Calculated properties

According to GGA-PBEsol, tetragonal lanthanum vanadate has a density of 4.705 g/cm³, a mean distance to the nearest neighbour of 1.837 Å, a lattice constant a of 7.429 Å, a lattice constant c of 6.493 Å and a mean distance from the La site to its 8 nearest neighbours of 2.489 Å. As measured, it has a = 7.457, c = 6.548 Å (powder).

According to SevenNet-l3i5 (machine-learned potential), ZrNbC in R3m has a volume of 15.8 Å³ per atom.